Computed values

## K1 Si2 (P6₃/mmc)
r2SCAN results
atomic volume: 25.4 Å3/atom

## B2 Co1 F2 O3 (R3)
r2SCAN+U+rVV10 results
atomic volume: 10.3 Å3/atom

## Br8 Mn3 (C2/m)
r2SCAN+U+rVV10 results
atomic volume: 27.3 Å3/atom

## Ir1 O4 Rh1 (P2₁/c)
r2SCAN results
atomic volume: 10.5 Å3/atom

## In1 Mn2 O6 Sb1 (R3)
r2SCAN+U results
atomic volume: 11.9 Å3/atom

## F1 Sb1 Te1 (P6₃mc)
r2SCAN+D4 results
atomic volume: 26.1 Å3/atom

## Li1 S4 Sn1 Ta2 (R3̄m)
r2SCAN+rVV10 results
atomic volume: 18.2 Å3/atom

## Cs1 Cu3 Te2 (P3̄m1)
r2SCAN results
atomic volume: 34.2 Å3/atom

## AgZnVO4 (I-4)
r2SCAN results
atomic volume: 15.0 Å3/atom

## O6 Pa2 Sr1 (P6₃/mcm)
r2SCAN results
atomic volume: 17.7 Å3/atom

## LiAlF4 (I41md)
r2SCAN results
atomic volume: 9.4 Å3/atom

## F1 Lu1 Se1 (Pnma)
r2SCAN results
atomic volume: 20.2 Å3/atom

## Ba3 Co1 O9 Ta2 (P3̄m1)
r2SCAN+U results
atomic volume: 13.7 Å3/atom

## S6 Sn1 Zr2 (P3̄m1)
r2SCAN+rVV10 results
atomic volume: 22.9 Å3/atom

## Sc2ZrAs2Se2 (P21/c)
r2SCAN+rVV10 results
atomic volume: 22.7 Å3/atom

## Au2 Pb1 Sr6 (Immm)
r2SCAN results
atomic volume: 37.0 Å3/atom

## Mg1 Rh2 Tl1 (I4/mmm)
r2SCAN results
atomic volume: 16.1 Å3/atom

## Cl6 Co1 Tl2 V1 (Pc)
r2SCAN+U+rVV10 results
atomic volume: 24.2 Å3/atom

## Na3Bi3O8 (Pm)
r2SCAN results
atomic volume: 14.2 Å3/atom

## CoAl2F9 (P-3m1)
r2SCAN+U results
atomic volume: 12.3 Å3/atom

## CoMnO2(OH)2 (Pm)
r2SCAN results
atomic volume: 8.8 Å3/atom

## Mn1 Si1 Sr1 (P4/nmm)
r2SCAN results
atomic volume: 23.5 Å3/atom

## B4 Er1 Mo1 (Cmmm)
PBE results
atomic volume: 10.5 Å3/atom

## N5 U4 Zr1 (I4/m)
r2SCAN results
atomic volume: 14.1 Å3/atom

## H3 Pd1 Rb3 (P4/mbm)
HSE06 results
atomic volume: 24.7 Å3/atom

## Ca1 F6 Th1 (P2₁/m)
r2SCAN results
atomic volume: 13.2 Å3/atom

## Cs2 F6 Hf1 (Cmcm)
r2SCAN results
atomic volume: 17.7 Å3/atom
measured: Cs2 F6 Hf1 (P-3m1): volume 19.65 Å³/atom (diffraction)

## Fe2ReAl (P4/mmm)
r2SCAN results
atomic volume: 12.9 Å3/atom

## EuHfO3 (R-3c)
r2SCAN results
atomic volume: 13.6 Å3/atom

## K2 N1 O3 Rb1 (I4cm)
r2SCAN results
atomic volume: 20.4 Å3/atom

## C2 Mn1 N2 Pt1 (R3̄m)
PBEsol results
atomic volume: 11.4 Å3/atom

## Mn2 Si3 Ti3 (Cmcm)
r2SCAN results
atomic volume: 14.4 Å3/atom